Calculations on vacancy-ordered double perovskite SnRb2Cl6 [Fm-3m, cubic] (uniaxial strain ∥ [110]: +3%) with DFT-r2SCAN yield a CBM effective mass of 0.54 mₑ.
With CHGNet 0.3.0 (machine-learned potential), we obtain for SnCdO3 [R32, rhombohedral] ((11-20) plane strained biaxially by +1.6%) an elastic strain energy of 2.586 meV atom⁻¹ and a ⟨σ∥⟩ (tension positive) of 1.931 GPa.
With DFT-r2SCAN, we obtain for WMoP2As2 [Cm] a shortest bond length from As to its first coordination sphere of 2.282 angstrom and a d_max from As to its first coordination shell of 2.619 angstrom.
With SevenNet-0 (machine-learned potential), we obtain for CoGe [P63/mmc, hexagonal] (remark: doubtful: it relaxed to a cell whose proportions differ from the given one's by over 8%) an atomic volume of 13.7 A^3/atom.
With PET-OMat-S+D3(BJ) (machine-learned potential), we obtain for wurtzite InSb a G_VRH of 16.73 GPa, a Young's modulus E in the Hill approximation of 43.70 GPa, an elastic stiffness coefficient c11 of 61.59 GPa, an elastic stiffness coefficient c12 of 31.85 GPa, an elastic stiffness coefficient c13 of 17.87 GPa and an elastic stiffness coefficient c33 of 80.39 GPa. When InSb (F-43m) is measured, the shear modulus is 23 GPa (isotropic average). When InSb (zincblende, F-43m) is measured, the Young's modulus is 61.9 GPa (isotropic polycrystal average).
With DFT-PBEsol, we obtain for IrS2 [Pa-3] an atomic volume of 15.2 A^3/atom. In experiments on IrS2 (Pnma), the volume is 16.54 Å³/atom (diffraction).
With optB88-vdW, we obtain for SnPb2Se3 [Cmcm, orthorhombic] (remark: doubtful: it includes the strain energy of another functional's geometry) a ΔE relative to the P2/m configuration of 2.341 meV atom⁻¹.
With DFT-PBE, we obtain for WNiAl3 [I4mm] (at 7.5 GPa) a lattice constant a of 3.078 angstrom, a unit-cell parameter c of 14.33 angstrom, a ρ of 7.915 g/cc, an average nearest-neighbour interatomic distance of 2.562 angstrom, a shortest bond length from Ni to its first coordination sphere of 2.487 angstrom and a d_max from Ni to its first coordination shell of 3.078 angstrom.
Calculations on rock-salt ZrC (uniaxial strain ∥ [001]: +3%) with DFT (LDA) yield an average DOS within approximately ±0.2 eV of the Fermi level of 0.150 states/eV per atom, an average Fermi velocity of 5.500 10⁵ m/s, an elastic strain energy of 15.41 meV atom⁻¹ and an axial stress under uniaxial loading (tensile positive) of 12.68 GPa.
Calculations on SnPbSSe [R3m, rhombohedral] (applied [1-100]–[0001] shear of +4.5%) with DFT-HSE06 yield a calculated band gap of 0.44 eV.
With DFT-r2SCAN, we obtain for AuLiSb [P42/mmc, tetragonal] an average DOS within approximately ±0.4 eV of the Fermi level of 0.377 states/eV per atom and a ΔE relative to the F-43m configuration of 67.70 meV atom⁻¹.
Calculations on a sheet of SnCdSeTe (on the lattice of SnGeSeTe) with DFT-PBE yield an average nearest-neighbour interatomic distance of 2.737 angstrom, a z_max − z_min of the atomic positions of 3.150 angstrom and a mean distance d_avg of the 3 nearest atoms from the Cd site of 2.713 angstrom.
Calculations on ordered CdSe0.25Te0.75 [P4/mmm, tetragonal] with DFT (LDA) yield a calculated band gap of 0.00 eV.
With PET-OMAD-S (machine-learned potential), we obtain for Hf4VTa5Si6 [P3] a B0 of 171 GPa.
Calculations on AlZn [Cm, monoclinic] ((001) plane strained biaxially by -1%) with DFT-PBE yield a d_max from Zn to its first coordination shell of 2.857 angstrom and an ε⊥ (normal to the (001) plane) of 1.039 %.
Calculations on CsCl-type GaCo with DFT-PBE yield an average DOS within approximately ±0.2 eV of the Fermi level of 0.630 states/eV per atom and an average Fermi velocity of 2.655 10⁵ m/s.